Formula; Symmetry; Method; Remark; Result; observed
tetragonal SrMoO4; -; hybrid DFT (HSE06); -; "BTE-calculated a-axis lattice thermal conductivity κL at T = 300 K at the HSE06 level 3.19 W/mK; HSE06 phonon thermal conductivity in the b direction at 300 K from Boltzmann transport theory 3.19 W/mK; BTE-predicted c-direction phonon thermal conductivity κph at 300 K in HSE06 2.76 W/mK; phonon mean-free-path at a normalised accumulated thermal conductivity of 0.5 at 300 K (Peierls–Boltzmann equation, HSE06) 11.5 nm; average lattice thermal conductivity without isotope scattering at 300 K from the Boltzmann transport equation using HSE06 3.09 W/mK; 4ph share of the total scattering rate of heat-carrying phonons at 300 K (HSE06 phonon BTE) 9.7 %"; thermal conductivity = 4.2 W/(m K) (in the basal plane, 300 K), thermal conductivity = 4.16 W/(m K) (along c, 295 K, quoted from Flournoy and Brixner 1965)
β-NaFeO2-type ZnGeN2; -; hybrid DFT (HSE06); -; "BTE-calculated a-axis lattice thermal conductivity κL at T = 300 K at the HSE06 level 61.19 W/mK; HSE06 phonon thermal conductivity in the b direction at 300 K from Boltzmann transport theory 63.49 W/mK; BTE-predicted c-direction phonon thermal conductivity κph at 300 K in HSE06 66.36 W/mK; phonon mean-free-path at a normalised accumulated thermal conductivity of 0.5 at 300 K (Peierls–Boltzmann equation, HSE06) 480.5 nm; average lattice thermal conductivity without isotope scattering at 300 K from the Boltzmann transport equation using HSE06 68.65 W/mK; 4ph share of the total scattering rate of heat-carrying phonons at 300 K (HSE06 phonon BTE) 3.3 %"; -
NaCaTiTaO6; Pc; hybrid DFT (HSE06); -; "BTE-calculated a-axis lattice thermal conductivity κL at T = 300 K at the HSE06 level 2.95 W/mK; HSE06 phonon thermal conductivity in the b direction at 300 K from Boltzmann transport theory 2.94 W/mK; BTE-predicted c-direction phonon thermal conductivity κph at 300 K in HSE06 3.03 W/mK; phonon mean-free-path at a normalised accumulated thermal conductivity of 0.5 at 300 K (Peierls–Boltzmann equation, HSE06) 7.0 nm; average lattice thermal conductivity without isotope scattering at 300 K from the Boltzmann transport equation using HSE06 3.01 W/mK; 4ph share of the total scattering rate of heat-carrying phonons at 300 K (HSE06 phonon BTE) 10.4 %"; -
NdBi2O4Cl; P4/mmm; hybrid DFT (HSE06); -; "BTE-calculated a-axis lattice thermal conductivity κL at T = 300 K at the HSE06 level 6.54 W/mK; HSE06 phonon thermal conductivity in the b direction at 300 K from Boltzmann transport theory 6.54 W/mK; BTE-predicted c-direction phonon thermal conductivity κph at 300 K in HSE06 0.77 W/mK; phonon mean-free-path at a normalised accumulated thermal conductivity of 0.5 at 300 K (Peierls–Boltzmann equation, HSE06) 18.5 nm; average lattice thermal conductivity without isotope scattering at 300 K from the Boltzmann transport equation using HSE06 4.64 W/mK; 4ph share of the total scattering rate of heat-carrying phonons at 300 K (HSE06 phonon BTE) 15.2 %"; -
Pt2Te2Se; R-3m; HSE06+D3; "without scattering by electrons; metallic, and in good metals electrons carry most of the heat; the lattice part leaves out scattering by electrons, so may be too high"; "BTE-calculated a-axis lattice thermal conductivity κL at T = 300 K at the HSE06 level 12.46 W/mK; HSE06 phonon thermal conductivity in the b direction at 300 K from Boltzmann transport theory 12.46 W/mK; BTE-predicted c-direction phonon thermal conductivity κph at 300 K in HSE06 2.55 W/mK; largest eigenvalue of the κl tensor at 300 K (HSE06 + BTE) 12.46 W/mK; average lattice thermal conductivity without isotope scattering at 300 K from the Boltzmann transport equation using HSE06 9.38 W/mK"; -
SrHf(BO3)2; R-3; hybrid DFT (HSE06); -; "BTE-calculated a-axis lattice thermal conductivity κL at T = 300 K at the HSE06 level 5.65 W/mK; HSE06 phonon thermal conductivity in the b direction at 300 K from Boltzmann transport theory 5.65 W/mK; BTE-predicted c-direction phonon thermal conductivity κph at 300 K in HSE06 3.59 W/mK; phonon mean-free-path at a normalised accumulated thermal conductivity of 0.5 at 300 K (Peierls–Boltzmann equation, HSE06) 25.5 nm; average lattice thermal conductivity without isotope scattering at 300 K from the Boltzmann transport equation using HSE06 5.03 W/mK; 4ph share of the total scattering rate of heat-carrying phonons at 300 K (HSE06 phonon BTE) 7.7 %"; -
CuGa5Se8; #111; hybrid DFT (HSE06); -; "BTE-calculated a-axis lattice thermal conductivity κL at T = 300 K at the HSE06 level 7.01 W/mK; HSE06 phonon thermal conductivity in the b direction at 300 K from Boltzmann transport theory 7.01 W/mK; BTE-predicted c-direction phonon thermal conductivity κph at 300 K in HSE06 3.96 W/mK; phonon mean-free-path at a normalised accumulated thermal conductivity of 0.5 at 300 K (Peierls–Boltzmann equation, HSE06) 101.3 nm; average lattice thermal conductivity without isotope scattering at 300 K from the Boltzmann transport equation using HSE06 6.11 W/mK; 4ph share of the total scattering rate of heat-carrying phonons at 300 K (HSE06 phonon BTE) 9.4 %"; -
Zn4OSe3; #215; hybrid DFT (HSE06); -; "BTE-calculated a-axis lattice thermal conductivity κL at T = 300 K at the HSE06 level 8.07 W/mK; HSE06 phonon thermal conductivity in the b direction at 300 K from Boltzmann transport theory 8.07 W/mK; BTE-predicted c-direction phonon thermal conductivity κph at 300 K in HSE06 8.07 W/mK; phonon mean-free-path at a normalised accumulated thermal conductivity of 0.5 at 300 K (Peierls–Boltzmann equation, HSE06) 70.3 nm; average lattice thermal conductivity without isotope scattering at 300 K from the Boltzmann transport equation using HSE06 8.37 W/mK; 4ph share of the total scattering rate of heat-carrying phonons at 300 K (HSE06 phonon BTE) 16.5 %"; -
Ba2Cu2ThS5; C2/m; hybrid DFT (HSE06); -; "BTE-calculated a-axis lattice thermal conductivity κL at T = 300 K at the HSE06 level 1.22 W/mK; HSE06 phonon thermal conductivity in the b direction at 300 K from Boltzmann transport theory 2.03 W/mK; BTE-predicted c-direction phonon thermal conductivity κph at 300 K in HSE06 1.33 W/mK; phonon mean-free-path at a normalised accumulated thermal conductivity of 0.5 at 300 K (Peierls–Boltzmann equation, HSE06) 19.1 nm; average lattice thermal conductivity without isotope scattering at 300 K from the Boltzmann transport equation using HSE06 1.53 W/mK; 4ph share of the total scattering rate of heat-carrying phonons at 300 K (HSE06 phonon BTE) 14.0 %"; -
CaScAlSiO6; #14; hybrid DFT (HSE06); -; "BTE-calculated a-axis lattice thermal conductivity κL at T = 300 K at the HSE06 level 6.19 W/mK; HSE06 phonon thermal conductivity in the b direction at 300 K from Boltzmann transport theory 4.32 W/mK; BTE-predicted c-direction phonon thermal conductivity κph at 300 K in HSE06 4.78 W/mK; phonon mean-free-path at a normalised accumulated thermal conductivity of 0.5 at 300 K (Peierls–Boltzmann equation, HSE06) 23.9 nm; average lattice thermal conductivity without isotope scattering at 300 K from the Boltzmann transport equation using HSE06 4.95 W/mK; 4ph share of the total scattering rate of heat-carrying phonons at 300 K (HSE06 phonon BTE) 10.0 %"; -
SiO2; #122; hybrid DFT (HSE06); -; "BTE-calculated a-axis lattice thermal conductivity κL at T = 300 K at the HSE06 level 8.72 W/mK; HSE06 phonon thermal conductivity in the b direction at 300 K from Boltzmann transport theory 8.72 W/mK; BTE-predicted c-direction phonon thermal conductivity κph at 300 K in HSE06 8.37 W/mK; phonon mean-free-path at a normalised accumulated thermal conductivity of 0.5 at 300 K (Peierls–Boltzmann equation, HSE06) 6.6 nm; average lattice thermal conductivity without isotope scattering at 300 K from the Boltzmann transport equation using HSE06 8.62 W/mK; 4ph share of the total scattering rate of heat-carrying phonons at 300 K (HSE06 phonon BTE) 33.2 %"; SiO2 (hexagonal): thermal conductivity = 6.8 W/(m K) (in the basal plane, 298 K), thermal conductivity = 13 W/(m K) (along c, 298 K)
InSiS3; #162; HSE06+D3; -; "BTE-calculated a-axis lattice thermal conductivity κL at T = 300 K at the HSE06 level 6.87 W/mK; HSE06 phonon thermal conductivity in the b direction at 300 K from Boltzmann transport theory 6.87 W/mK; BTE-predicted c-direction phonon thermal conductivity κph at 300 K in HSE06 2.77 W/mK; 4ph share of the total scattering rate of heat-carrying phonons at 300 K (HSE06 phonon BTE) 6.3 %; largest eigenvalue of the κl tensor at 300 K (HSE06 + BTE) 6.87 W/mK; phonon mean-free-path at a normalised accumulated thermal conductivity of 0.5 at 300 K (Peierls–Boltzmann equation, HSE06) 96.4 nm"; -